According to SevenNet-l3i5 (machine-learned potential), cubic MgTiIrRh (F-43m) has a volume of 14.9 Å³/atom.
According to DFT-PBEsol, cubic MnFe7 (Fm-3m) (remark: doubtful) has a volume of 10.3 Å³/atom.
At the r2SCAN+SOC level, cubic lanthanum dihydride shows a volume of 15.2 Å³/atom. When it is measured, the volume is 15.00 Å³/atom (diffraction).
At the vdW-DF3-opt1 level, trigonal Hf2TiS6 (P-3m1) shows a volume of 20.6 Å³/atom.
According to rev-vdW-DF2, AgInSTe (I212121) has a volume of 29.6 Å³/atom.
According to WC, tetragonal SnSi5 (I-4m2) (+1.5% [001] uniaxial strain) has a volume of 22.6 Å³/atom.
According to DFT (LDA), trigonal ZrNbS3Te (P3m1) has a volume of 21.4 Å³/atom.
At the DFT-PBEsol level, HfZr2NbN4 (I4/mmm) shows a volume of 11.4 Å³/atom.
According to DFT-PBEsol, K2TeBr4I2 (I4/m) (+3% biaxial strain in the (001) plane) has a volume of 36.8 Å³/atom.
At the DFT (LDA) level, trigonal BaLaNi2As2 (P-3m1) shows a volume of 21.0 Å³/atom.
According to DFT-PBEsol, orthorhombic Ti4CN3 (Cmmm) has a volume of 9.4 Å³/atom.
At the PET-OMAD-S (machine-learned potential) level, monoclinic Sn3SSe2 (C2/c) shows a volume of 25.4 Å³/atom.
According to PET-OMAD-S (machine-learned potential), cubic HfPdCuIn (F-43m) has a volume of 16.6 Å³/atom.
At the DFT-PBEsol level, delafossite silver aluminium oxide (R-3m) shows a volume of 11.0 Å³/atom. Experiment gives AgAlO2 (P63/mmc) a volume of 11.09 Å³/atom (diffraction).
According to AM05, Cd2ZnSSe2 (Imm2) has a volume of 25.4 Å³/atom.
According to vdW-DF-C09, tetragonal Cs2K2OBr2 (I4/mmm) has a volume of 32.9 Å³/atom.
At the DFT-r2SCAN level, monoclinic Pb4Sn2S2TeSe3 (C2) shows a volume of 29.0 Å³/atom.
According to PBEsol+D3(BJ)+SOC, SrAc2S2H4 (I4/mmm) has a volume of 17.0 Å³/atom.
At the PET-OMat-S (machine-learned potential) level, cubic NbRh3 (Pm-3m) shows a volume of 14.8 Å³/atom. Measurements on it find a volume of 14.43 Å³/atom (diffraction).
According to DFT-r2SCAN, cubic LaNi4In (F-43m) has a volume of 15.2 Å³/atom.
At the PET-OMAD-S (machine-learned potential) level, Mg6Ir2Cu (P-3m1) shows a volume of 16.4 Å³/atom.
At the SCAN level, hexagonal WRuSi2 (P-6m2) shows a volume of 14.1 Å³/atom.
At the SG4 level, SrCaNI (P-3m1) shows a volume of 24.1 Å³/atom.
According to optPBE-vdW, tetragonal ScZrN2 (P4/mmm) (-1.5% [110] uniaxial strain) has a volume of 11.8 Å³/atom.
At the WC level, Mo3RhPt2 (P4/mmm) shows a volume of 14.8 Å³/atom.
At the DFT-PBEsol level, rhombohedral PdNi2Sn4 (R-3m) shows a volume of 18.8 Å³/atom.
According to DFT-PBEsol, Heusler ScCu2In (Fm-3m) has a volume of 15.8 Å³/atom. In the lab, it shows a volume of 16.09 Å³/atom (diffraction).
According to PBEsol+D3(BJ), BaCaSe2 (P4/mmm) has a volume of 30.0 Å³/atom.
According to GFN1-xTB (tight binding), tetragonal TiSi4C5 (I-4) has a volume of 11.3 Å³/atom.
According to PET-OMat-S (machine-learned potential), orthorhombic Mo2Ru3Ir2Rh (Amm2) has a volume of 14.3 Å³/atom.
At the SG4 level, monoclinic In5N2PAs2 (Cm) shows a volume of 21.6 Å³/atom.
According to r2SCAN+D3(BJ)-ATM, orthorhombic strontium hafnium oxide (SrHfO3) (Imma) has a volume of 13.6 Å³/atom.